Computed values

At the DFT-PBEsol level, monoclinic Fe₉Ge (C2/m) (remark: doubtful) shows a density of electronic states g(E) within roughly 0.2 eV on either side of the Fermi level of 0.818 states/eV per atom. At the rev-vdW-DF2 level, rhombohedral Tl₂Ga₂S₃Se (R3m) shows a volume per atom of 26 Å3/atom. At the MACE-MPA-0 (machine-learned potential) level, tetragonal Zr₂CoPtCu₂Ga₂ (P4̄m2) (remark: doubtful: it relaxed to a cell whose proportions differ from the given one's by over 8%) shows a lowest zone-center optical phonon frequency (negative if imaginary) of 65.36 cm^-1. At the DFT-HSE06 level, YIrGe2 (Cmcm) shows a formation energy per atom of -0.9 eV per atom. At the MACE-MPA-0 (machine-learned potential) level, tetragonal CaFeNiSi₂ (I4̄m2) shows a Hill-averaged shear modulus GH of 65.61 GPa, a Hill Young's modulus EH of 162.5 GPa, a single-crystal elastic constant C11 of 194.2 GPa, a single-crystal elastic constant C12 of 39.89 GPa, a single-crystal elastic constant C13 of 73.36 GPa and a single-crystal elastic constant C33 of 170.0 GPa. According to DFT-r2SCAN, BaSrCo2O6 (P4/mmm) (started as P4/m) has a volume per atom of 11 Å3/atom. According to DFT-HSE06, LiSr2AgP2 (Pmmn) (remark: doubtful: it includes the strain energy of another functional's geometry) has a total-energy difference E − E(ordered P6̄m2) of -3.315 meV per atom. According to DFT-HSE06, orthorhombic Hf₃TiTa₄Si₄ (Amm2) (-1% axial strain in the [010] direction) has a density of electronic states g(E) within roughly 0.4 eV on either side of the Fermi level of 0.351 states/eV per atom. According to SCAN+rVV10, tetragonal CBr₄ (I4̄2m) (under an applied pressure of 1 GPa) has a direction-averaged hole mass mh (harmonic mean) of 1.232 mₑ. At the DFT-r2SCAN level, Nb4AlC2 (R-3m) shows a formation energy per atom of -0.6 eV per atom. According to TM, tetragonal VNi₂Si₂ (I4/mmm) has a density of electronic states g(E) within roughly 0.2 eV on either side of the Fermi level of 0.347 states/eV per atom, a spin polarization P close to the Fermi level of -51.38 % and a largest atomic spin magnetic moment of 0.858 Bohr magnetons. According to DFT-PBEsol, tetragonal CoNi₅Si₃ (I4̄m2) (in the CoPt₅Si₃ lattice) has a mean NN distance of 2.412 Å and an average distance from the Ni site to the atoms in its nearest-neighbour shell of 2.633 Å. At the DFT-HSE06 level, rhombohedral SrVF₆ (R3̄m) (FM state) shows a largest atomic spin magnetic moment of 0.958 Bohr magnetons. According to DFT-HSE06, cubic MoInF₆ (Fm3̄m) has a net magnetic moment μ of 0.4 μB/atom. At the DFT-PBEsol level, L21 ZrCo₂Ga shows a density of electronic states g(E) within roughly 0.2 eV on either side of the Fermi level of 0.477 states/eV per atom, a Fermi velocity averaged over the Fermi surface of 2.960 10⁵ m/s, a spin polarization P close to the Fermi level of 60.74 %, a Hill-averaged shear modulus GH of 77.07 GPa, a Hill Young's modulus EH of 202.9 GPa and a single-crystal elastic constant C11 of 263.6 GPa. At the PET-OMat-S+D3(BJ) (machine-learned potential) level, triclinic CsH₅P₂O₈ (P1̄) shows a volume per atom of 12 Å3/atom. In the lab, CsH5P2O8 (P-1) shows a volume of 12.22 Å³/atom (diffraction). At the SevenNet-l3i5 (machine-learned potential) level, tetragonal NaNbO₃ (P4mm) shows a formation energy per atom of -2.4 eV per atom. As measured, NaNbO3 (orthorhombic, Pbcm) has a formation enthalpy of -1287 kJ/mol (298 K). According to DFT-r2SCAN, orthorhombic BaIr₂In₅ (Immm) has a cell length a of 4.423 Å, a cell length b of 7.848 Å, a c lattice constant of 11.25 Å, a ρ of 9.317 g/cm^3 and a mean NN distance of 2.773 Å. According to DFT-r2SCAN, orthorhombic Ti₃Rh₂Cu₂Al (Pmm2) (under biaxial strain of +0.8% in the (001) plane) has a computed energy band gap of 0.0 eV. At the MACE-MPA-0 (machine-learned potential) level, alpha-MnSO₄ (shear strain of +1.5% between the [010] and [100] directions) shows a ΔE vs. the undeformed cell of 0.215 meV per atom and a shearing stress of 0.354 GPa. At the BEEF-vdW level, cubic Fe₆PtNi (Fm3̄m) shows a net magnetic moment μ of 2.1 μB/atom. At the DFT (LDA) level, tetragonal Pb₆SiGeO₂ (P4/mmm) (in the Ca₆SiGeO₂ lattice) shows a computed energy band gap of 0.0 eV. At the DFT-PBEsol level, α-Li₃N (under biaxial strain of -1% in the (0001) plane) shows a volume per atom of 11 Å3/atom. Experiment gives unstrained Li3N (P6/mmm) a volume of 11.36 Å³/atom (diffraction). At the DFT-r2SCAN level, rhombohedral In₃Bi₃Se₇S (R3m) (+2.25% biaxial strain in (112̄0), no Poisson relaxation) shows a mean NN distance of 2.777 Å, a shortest Se–neighbor distance in the first coordination shell of 2.721 Å and a longest Se–neighbour distance in the first coordination sphere of 3.054 Å.